Computed values

At the DFT-PBE level, ordered Sn0.8Ge0.2S0.6Te0.4 in No. 160 ((0001) in-plane biaxial strain of -1%) shows a calculated bandgap energy of 0.00 eV.
According to DFT-PBE, Cl6 Cs4 Pb1 in No. 167 ((11-20) in-plane biaxial strain of -1.6%) has a strain along the (11-20) plane normal of 1.503 %.
At the LAK level, N5 Nb1 Ti4 in No. 12 shows a mean density of states in a window of roughly ±0.2 eV centred on E_F of 0.408 states/eV per atom.
At the DFT-PBE level, dicobalt silicide in No. 225 (NM calculation) (remark: doubtful) shows a mean density of states in a window of roughly ±0.4 eV centred on E_F of 1.284 states/eV per atom.
According to PET-OMat-S (machine-learned potential), In1 N3 Sc2 in No. 164 has an E_f of -1.20 eV per atom.
According to DFT-PBE, ordered W0.75Mo0.25O3 in No. 75 (uniaxially strained by -3% along [001]) has a conduction-band effective mass of 0.23 m₀.
According to hybrid DFT (HSE06), Sc2GaAlN4 in Cm has a calculated bandgap energy of 2.20 eV.
At the AM05 level, Ga3 Mn5 in No. 193 (remark: doubtful: it includes the strain energy of another functional's geometry) shows an E_f of 0.02 eV per atom.
According to optB88-vdW, RuFe2Pt in P4/mmm (+1% biaxial strain in the (001) plane, other dimensions held) has a mean density of states in a window of roughly ±0.4 eV centred on E_F of 1.059 states/eV per atom and a maximum spin magnetic moment on a single atom of 2.536 Bohr magnetons.
At the DFT-PBEsol level, Pt3NiAl4 in R3 (+0.5% biaxial strain in the (0001) plane) (remark: without LO-TO splitting) shows a top zone-centre optical mode of 367 cm-1.
According to DFT-PBE, Ir3 Ni1 Pt1 Si5 in No. 99 has a mean density of states in a window of roughly ±0.2 eV centred on E_F of 0.523 states/eV per atom.
At the DFT (LDA) level, half-Heusler TaFeSb in No. 216 ((001) in-plane biaxial strain of -1%) shows a directional harmonic mean hole mass ⟨1/m_h*⟩⁻¹ of 0.924 m₀.
According to DFT-PBEsol, Cd2AsI in R-3m has a ρ of 6.814 g cm⁻³, a nearest-neighbor distance averaged over all atoms of 2.864 angstrom, a lattice parameter along the a axis of 4.142 angstrom, a c lattice constant of 21.00 angstrom and a ⟨d_NN⟩ (Cd site, 3-fold coordination) of 2.748 angstrom.
According to DFT-PBE, Pr6Fe4Pt13 in Im-3m (remark: 4f levels left out) has a calculated E_g sampled on the k-grid (possibly larger than the full-zone gap, set to 0 when less than 0.1 eV) of 0.00 eV.
According to DFT-PBEsol, copper(I) fluoride in No. 216 (remark: doubtful) has a mean density of states in a window of roughly ±0.2 eV centred on E_F of 0.700 states/eV per atom.
In the lab, GeO2 (P42/mnm) shows a volume of 9.26 Å³/atom (diffraction). According to LAK, rutile GeO2 in P42/mnm has an atomic volume of 9.6 Å^3/atom.